DFT results

Task: estimate the rSCAN result for AlPb2TaO6 (Fm-3m).
Answer: calculated minimum direct energy gap 3.208 eV

Q: What does hybrid DFT (HSE06) give for Na2GaAlO4 (P-3m1) (on the lattice of Cu2GaAlO4)?
A: The calculated minimum direct energy gap is 3.849 eV.

Q: What does HSE06@PBE give for Zn2Sn3O8 (P63mc)?
A: The calculated minimum direct energy gap is 3.285 eV.

Q: What does GFN1-xTB (tight binding) give for Ti₃GeO₈ (Cmmm, orthorhombic) (-1.2% biaxial strain in the (010) plane)?
A: The calculated minimum direct energy gap is 1.870 eV.

Task: estimate the HSEsol result for BaSc₂HfO₆ (P4/mmm, tetragonal).
Answer: calculated minimum direct energy gap 2.835 eV

Task: estimate the DFT (r2SCAN) result for Ba2TiSnO6 (Pmm2).
Answer: calculated minimum direct energy gap 3.102 eV

Q: What does HSE06@PBE give for Al₃P₂As (P3m1, trigonal) (+2.25% shear strain between [11-20] and [1-100])?
A: The calculated minimum direct energy gap is 3.125 eV.

In the lab, Ta2O5 (Amm2) shows a band gap of 4.0 eV (powder, diffuse reflectance).
Q: What does DFT-LDA give for Ta2O5 (Cmmm)?
A: The calculated minimum direct energy gap is 2.591 eV.

Q: What does GW (G0W0 from PBE) give for Mg3PAs (Pmm2) (+3% biaxial strain in the (001) plane)?
A: The calculated minimum direct energy gap is 1.805 eV.

Q: What does RPBE give for Rb₂Pd₃Se₄ (Fddd, orthorhombic)?
A: The calculated minimum direct energy gap is 1.092 eV.

Q: What does HSE06@PBE give for Ca₂AsCl (P3m1, trigonal)?
A: The calculated minimum direct energy gap is 2.381 eV.

Q: What does DFT (PBEsol) give for Li₂TiO₃ (Immm, orthorhombic)?
A: The calculated minimum direct energy gap is 2.382 eV.